First-principles data

Within HSE06 hybrid DFT, lanthanum oxytelluride(101) in I4/mmm (3.9 Å thick layer) is found to have an IP of 3.85 eV. The (11-20) surface of alpha-GeTe in R3m (4.2 Å film) was studied in DFT (PBEsol), where its IP equals 4.46 eV. A neutral vacant Se site (site 2 of 3) in a sheet of Ge4SSe3 (cell size N_atoms = 32) was studied in r2SCAN meta-GGA (remark: doubtful: the k-points may have missed a band edge, or a crossing of bands), where its IP equals 4.56 eV. Within r2SCAN meta-GGA, barium metaantimonate(11-20) in P-31m (10.8 Å thick layer) is found to have an IP of 7.31 eV. FeB-type lanthanum monosilicide(010) in Pnma (4.0 Å thick layer) was studied in DFT (PBEsol), where its IP equals 2.65 eV. Within r2SCAN+D3(BJ), the (0001) surface of alpha-quartz SiO2 in P3221 (12.7 Å film) is found to have an IP of 8.70 eV. Experimentally, SiO2 (amorphous) has an ionisation energy of 9.4 eV. Within DFT (PBE), the (010) surface of LaSbO4 in Pbcn (6.5 Å film) is found to have an IP of 5.24 eV. Zn2CdS2Se(100) in I-4m2 (9.9 Å thick layer) was studied in HSE06@PBE, where its IP equals 6.47 eV. Within DFT (PBEsol), a (11-20)-oriented surface of gallium aluminum nitride GaAlN2 in P3m1 (9.4 Å thick layer) is found to have an IP of 5.87 eV. Within LAK, a nanosheet of cadmium difluoride is found to have an IP of 9.32 eV. Within PBE+D3(BJ), a (11-20)-oriented surface of lithium cadmium phosphide Li4CdP2 in R-3m (4.4 Å thick layer) is found to have an IP of 3.78 eV. zinc telluride(110) (10.7 Å thick layer) was studied in DFT (PBEsol), where its IP equals 5.15 eV. In experiments on it, the ionisation energy is 5.75 eV ((110) face). Within HSE06@PBE, a nanosheet of antimony(III) selenide is found to have an IP of 5.67 eV. Within DFT (PBEsol), the (100) surface of GeSi5 in Imm2 (3.9 Å film, hydrogen-capped) is found to have an IP of 5.04 eV. Within DFT-LDA, the (100) surface of HfWO4 in Pmn21 (4.5 Å film) is found to have an IP of 2.86 eV. Within r2SCAN+D3(BJ)-ATM, titanium(IV) oxide(11-20) in P6222 (6.7 Å thick layer) is found to have an IP of 7.16 eV. As measured, TiO2 (anatase, I41/amd) has an ionisation energy of 7.3 eV (valence band maximum relative to vacuum).